Calculated properties

When Rb2MnF5 in P4/mmm is calculated with r²SCAN, the maximum site-projected spin moment is 3.409 Bohr magnetons. Experiment gives it an ordered moment of 3.3 μB (for Mn, give or take 0.1, by neutron diffraction, on a powder).
We ran r²SCAN on a slab model of the (100) surface of MnPd2Ga (about 8 Å thick ({110} on the underlying tetragonal axes), with Cd for the outermost Ga) and found that its maximum site-projected spin moment is 4.392 Bohr magnetons.
We ran MS1 on the (110) surface of BaSr2CrF8 in P-1 (10.6 Å film) and found that its maximum site-projected spin moment is 3.717 Bohr magnetons.
When Cs2ReFBr5 in I4mm, tetragonal is calculated with optPBE-vdW (remark: not the ground state), the maximum site-projected spin moment is 2.366 Bohr magnetons.
When NaAl23N24 in R3, rhombohedral is calculated with GGA-PBEsol, the maximum site-projected spin moment is 0.332 Bohr magnetons.
We ran GGA-PBEsol on the (010) surface of monoclinic wolframite-type CuWO4 in P2/c (11.0 Å film) (remark: not the ground state) and found that its maximum site-projected spin moment is 0.638 Bohr magnetons.
We ran PBEsol+SOC on Mn2ZrWO8(010) surface in Cmmm, orthorhombic (3.5 Å film) (remark: not the ground state) and found that its maximum site-projected spin moment is 3.629 Bohr magnetons and its maximum on-site orbital magnetic moment (absolute value) is 0.003 Bohr magnetons.
When neutral interstitial silicon in SnSi5Ge6 in P2, monoclinic (24-atom cell) is calculated with SOGGA11, the maximum site-projected spin moment is 0.000 Bohr magnetons.
When the (110) surface of Mg2Cr2O7 in C2/m (9.9 Å film) is calculated with r²SCAN, the maximum site-projected spin moment is 1.483 Bohr magnetons.
We ran HSEsol on the (100) surface of KGdPdO3 in C2/m (12.5 Å film) and found that its maximum site-projected spin moment is 6.924 Bohr magnetons.
When In2MnTeO8(100) surface in Cmmm, orthorhombic (9.9 Å film) is calculated with r2SCAN+rVV10, the maximum site-projected spin moment is 2.643 Bohr magnetons.
We ran MGGAC on a neutral vacancy on the yttrium sublattice in Y2CI2 in P-3m1, trigonal (45-atom cell) (remark: doubtful: differences from other cells or methods may come from unequal k-meshes, smearings or other settings) and found that its maximum site-projected spin moment is 0.363 Bohr magnetons.
When an iridium dopant on a niobium site in monoclinic AlNbO4 (16.7% Ir) is calculated with HSE (remark: doubtful: differences from other cells or methods may come from unequal k-meshes, smearings or other settings), the maximum site-projected spin moment is 0.836 Bohr magnetons.
We ran HLE16 on an arsenic dopant on a selenium site (site 3 of 7) in In2Ga6Se7S in P3m1, trigonal (1 in 21) and found that its maximum site-projected spin moment is 0.272 Bohr magnetons.
We ran vdW-DF2 on KFeMo2O8(10-10) surface in P-3m1, trigonal (4.9 Å film) and found that its maximum site-projected spin moment is 0.848 Bohr magnetons.
We ran r²SCAN on a chromium dopant on a gallium site in alpha-AgGaO2 in R-3m, rhombohedral (14.3% Cr) (remark: doubtful: two programs disagree under PBEsol) and found that its maximum site-projected spin moment is 2.877 Bohr magnetons.
We ran r²SCAN on ZrVF6 in I4/mmm, tetragonal and found that its maximum site-projected spin moment is 2.650 Bohr magnetons.
We ran HLE16 on the (001) surface of ferropseudobrookite (FeTi2O5) (5.0 Å film) and found that its maximum site-projected spin moment is 3.658 Bohr magnetons.
We ran optB88-vdW+U on Ba2UMnS5O in I4mm, tetragonal and found that its maximum site-projected spin moment is 4.359 Bohr magnetons.
We ran rVV10 on Mo3VTe8 in P-6m2, hexagonal and found that its maximum site-projected spin moment is 1.031 Bohr magnetons.
We ran WC on a carbon dopant on a nitrogen site (next to 1 Zr) in Ba2ZrTiN4 in P4mm, tetragonal (1 in 16) and found that its maximum site-projected spin moment is 0.650 Bohr magnetons.
We ran HISS on an iron dopant on a gallium site in MAX-phase Ti2GaN (1 in 8) and found that its maximum site-projected spin moment is 3.103 Bohr magnetons.
We ran optPBE-vdW on Na3CrH6 in R-3 and found that its maximum site-projected spin moment is 2.839 Bohr magnetons.
When Ta2VO6 in C2/m, monoclinic is calculated with r²SCAN, the maximum site-projected spin moment is 2.631 Bohr magnetons.
When Y2NiF8 in C2/m is calculated with HSE, the maximum site-projected spin moment is 1.793 Bohr magnetons.
When a 2D form of Cr2Se2ClI in Pmm2, orthorhombic (2 layers) is calculated with MS-B86bl, the maximum site-projected spin moment is 3.084 Bohr magnetons.
We ran r2SCAN+rVV10 on CsMnCl3 in Pm-3m, cubic and found that its maximum site-projected spin moment is 4.513 Bohr magnetons.
We ran r²SCAN on TbSeO3Cl(010) surface in Pnma, orthorhombic (3.5 Å film) and found that its maximum site-projected spin moment is 5.844 Bohr magnetons.
When Mn3Co8Si5 in Pm-3m, cubic is calculated with GGA-PBEsol, the maximum site-projected spin moment is 3.034 Bohr magnetons.
We ran HISS on HfZr2Co3 in P-3m1, trigonal (remark: doubtful) and found that its maximum site-projected spin moment is 1.693 Bohr magnetons.
When CsCaMnCl6(100) surface in C2, monoclinic (10.4 Å film) is calculated with r2SCAN+rVV10, the maximum site-projected spin moment is 3.767 Bohr magnetons.
When Ag2MnF6 in C2/m, monoclinic is calculated with r²SCAN, the maximum site-projected spin moment is 2.882 Bohr magnetons.